At the MS2 level, AlCrNbC in P-6m2 ((11-20) in-plane biaxial strain of +2.4%, no out-of-plane cell relaxation) shows an electronic DOS in a window of about ±0.2 eV centered on the Fermi energy of 0.613 states/eV per atom.
At the HSE level, a two-dimensional (2D) nanosheet of SnZrS4 shows an ionization energy of 7.17 eV.
At the TPSS level, CrSi2 in P6_422 (under 4.5 GPa pressure) shows a lowest q = 0 optical phonon frequency ν_opt (minus sign if imaginary) of 207.9 cm-1.
When TiO2 (P42/mnm) is measured, the volume is 10.38 Å³/atom (diffraction). According to GFN1-xTB (tight binding), rutile TiO2 in P4_2/mnm has an average volume per atom of 9.3 A^3/atom.